First-principles data

[LDA+SOC] Bi₂RuNiO₆ [P4/mmm]: magnetization M = 0.18 μ_B/atom
[DD-r2SCANH] ScAlBr₆ [Fm-3m]: theoretical minimum direct energy gap = 3.406 eV
[r²SCAN] CaCuO₂ [Cmmm], +0.5% axial strain in the [001] direction: density of states N(E) averaged over approximately EF ± 0.2 eV = 0.272 states/eV per atom, energy difference ΔE with respect to the unstrained lattice = 0.174 meV/atom, σ (uniaxial, tension positive) = 0.963 GPa
[GGA-PBEsol] Cs₃Nb₂S₁₁ [C2/c]: G_Hill = 5.37 GPa, Young's modulus (Voigt–Reuss–Hill average) = 13.79 GPa, polycrystalline Poisson's ratio ν (Hill average) = 0.285, aggregate compressional wave velocity VP = 2.330 km/s, polycrystalline transverse sound velocity = 1.278 km/s
[mBJ] B₇NP₆ [I-4m2], biaxially strained by +3% in the (001) plane: theoretical VBM–CBM gap = 1.32 eV
[r²SCAN] Y2ScAlN4 [Pmm2]: directionally averaged hole effective mass (harmonic mean) = 0.381 m0
[r²SCAN] Fe₃Pd₃Mn₂ [Pmmm], biaxially strained by +0.8% in the (001) plane (remark: not the ground state): longest Fe–neighbour distance in the first coordination sphere = 2.852 Å, (001) out-of-plane strain = -0.840 %
[r2SCAN+D4] Ba₄Bi₂S [I4/mmm], pressure: 4.5 GPa: theoretical minimum direct energy gap = 0.698 eV
[vdW-DF-C09] Ti₂TaIr [P4₂/mmc]: theoretical VBM–CBM gap = 0.00 eV
[r²SCAN] Co₄Cu₅Ni [P2/m], -0.8% axial strain in the [100] direction: magnetization M = 0.79 μ_B/atom
[HSE] Al₂SSe₂ [Cc], +1% uniaxial deformation along [001], cell otherwise fixed: CBM effective mass = 0.26 m0
[PET-OMat-S (machine-learned potential)] MgCdHg2Se4 [P3m1], P3m1 order with 20% unlike pairs: mean atomic volume = 29.6 Å^3/atom
[r2SCAN+D4] BiNS₂Cl₆ [Immm] (remark: doubtful: it includes the strain energy of another functional's geometry): heat of formation = -0.41 eV atom⁻¹
[SevenNet-0 (machine-learned potential)] silicon(IV) selenide (SiSe₂) [P-3m1] (remark: doubtful: it includes the strain energy of another functional's geometry): heat of formation = -0.34 eV atom⁻¹; vs expt.: SiSe2 (Ibam): formation enthalpy = -180 kJ/mol (298 K, thermochemical tables)
[GGA-PBEsol] Ca₂HfTiO₆ [I4/m], pressure: 6 GPa: theoretical minimum direct energy gap = 2.990 eV
[r²SCAN] Zr₃O [P6₃22]: theoretical VBM–CBM gap = 0.00 eV